Simulation summary

K2NiF4-type PbBa2O4
functional: PBEsol
calculated largest energy gap near the Fermi level: 1.379 eV
calculated HOMO-LUMO energy gap ΔEHL: 1.379 eV
experiment: band gap 1.7 eV (tetragonal, powder)

Ta2W2Mo [Cm], (010) surface, 4.5 Å film
functional: PBEsol
DOS within ~0.2 eV of EF: 1.161 states/eV per atom

Ag3Al [Pmmn], (100) surface, 6.9 Å film
functional: PBEsol
remark: doubtful
DOS within ~0.2 eV of EF: 0.444 states/eV per atom

Ba2TiMnSb4 [I-4m2]
functional: PET-OMat-S (machine-learned potential)
atomic volume: 31.0 Å3/atom